First-principles data

- Al3Sn [C2/m]: WC (remark: without LO-TO splitting) highest zone-center phonon 309 cm-1
- Li3Al2 [No. 166], +1.2% biaxial strain in the (11-20) plane: r2SCAN volume 16 Å³/atom
- Nb2O5 [No. 59]: SevenNet-0+D3(BJ) (machine-learned potential) formation energy -2.5 eV/atom [experiment: Nb2O5 (high-temperature form, P2/m): formation enthalpy = -454 kcal/mol (298 K)]
- BaSrHfTiO6 [F-43m], at 5 GPa: PBEsol lattice constant a 8.008 Å, density 7.079 g/cm³, mean distance to the nearest neighbour 2.136 Å, shortest distance from Hf to its first shell of neighbours 2.056 Å, longest distance from Hf to its first shell of neighbours 2.056 Å, change in volume -2.611 %
- Li2CaVF8 [No. 82]: r2SCAN magnetic moment 0.1 μB/atom
- Zr2CN [No. 123], +1.5% uniaxial strain along [001]: PBE density of states within about 0.2 eV of the Fermi level 0.255 states/eV per atom, mean Fermi velocity 7.971 10⁵ m/s, energy relative to the unstrained cell 3.833 meV/atom, uniaxial stress, positive in tension 6.383 GPa
- WMo2ReS8, sheet, +2.4% biaxial strain in its plane: PET-OMAD-S (machine-learned potential) energy relative to the unstrained cell 15.01 meV/atom, mean in-plane stress, positive in tension 3.424 N/m
- WNbS3Se [No. 156]: r²SCAN+D3(BJ)-ATM volume 20 Å³/atom
- KLaHf2O6 [No. 38], at 4 GPa: PBEsol longest distance from O to its first shell of neighbours 2.070 Å, change in volume -2.352 %
- Ag2CuIn [No. 156], +4.5% shear strain between [11-20] and [0001]: PBE density of states within about 0.2 eV of the Fermi level 0.288 states/eV per atom, mean Fermi velocity 10.17 10⁵ m/s
- TaNS [No. 12]: r2SCAN calculated band gap 1.3 eV
- Al4PAs3 [No. 115]: PBE+D3(BJ) bulk modulus 76 GPa
- γ-Nb4N3 [No. 139], +1.5% biaxial strain in the (110) plane: PET-OMat-S (machine-learned potential) energy relative to the unstrained cell 7.602 meV/atom, mean in-plane stress, positive in tension 6.345 GPa
- ZnSiAsSb [R3m], -0.5% biaxial strain in the (0001) plane: PBE strain normal to the (0001) plane 0.302 %
- Ti2CuAl2 [No. 160]: EAM (force field) bulk modulus 84 GPa
- SiGe [No. 166]: rev-vdW-DF2 volume 18 Å³/atom
- InAl2Sb3 [No. 119]: PBEsol formation energy -0.1 eV/atom
- InI, two-dimensional structure: PBE mean distance to the nearest neighbour 3.240 Å, height between the outermost atoms 3.444 Å, lattice constant a 4.940 Å, mean distance from the I site to its 5 nearest neighbours 3.447 Å
- HfTi2TaN4 [P3m1]: LDA density of states within about 0.4 eV of the Fermi level 0.384 states/eV per atom
- TiCd [Pm-3m]: PBEsol volume 18 Å³/atom [experiment: TiCd (P4/nmm): volume = 18.88 Å³/atom (diffraction)]
- A15-type V3Ge, +3% uniaxial strain along [111], other dimensions held: AM05 calculated band gap 0.0 eV [experiment: unstrained V3Ge (A15, Pm-3n): band gap = 0 eV (a metal, no gap)]
- ZrPdGe2Si2 [No. 5]: MACE-MPA-0 (machine-learned potential) volume 17 Å³/atom
- K2NiF4-type Ba2SnO4: PBE volume 17 Å³/atom [experiment: volume = 16.17 Å³/atom (diffraction)]
- NbWV2O8 [No. 10], +1.5% uniaxial strain along [100], other dimensions held: PBE density of states within about 0.4 eV of the Fermi level 0.489 states/eV per atom, spin polarisation near the Fermi level 69.78 %, largest spin moment on one atom 1.647 μB, energy relative to the unstrained cell 1.991 meV/atom, uniaxial stress, positive in tension 4.349 GPa
- InGaNAs [R3m], +2% uniaxial strain along [0001]: r2SCAN density of states within about 0.2 eV of the Fermi level 0.103 states/eV per atom
- Cd2SSe [No. 156], P3m1 order with 25% unlike pairs: PET-MAD-S 1.6 (machine-learned potential) volume 27 Å³/atom
- GeBi2Se2Te2, sheet: PW91 (remark: doubtful) electron affinity 5.2 eV
- Pb3SnSe4 [No. 123], +2.4% uniaxial strain along [110]: PBE energy relative to the unstrained cell 5.304 meV/atom, uniaxial stress, positive in tension 2.337 GPa
- LiInSn2O6 [No. 25]: MACE-MPA-0+D3(BJ) (machine-learned potential) lowest optical phonon at the zone centre (negative if imaginary) 50.43 cm⁻¹
- HfWC2 [No. 166], -1.2% biaxial strain in the (11-20) plane: r2SCAN strain normal to the (11-20) plane 0.726 %
- CuAlCr4S8 [No. 216], -1.5% biaxial strain in the (001) plane: PBE calculated band gap 0.0 eV
- LaMn2Si2 [No. 139]: SevenNet-l3i5 (machine-learned potential) volume 17 Å³/atom [experiment: volume = 17.96 Å³/atom (diffraction)]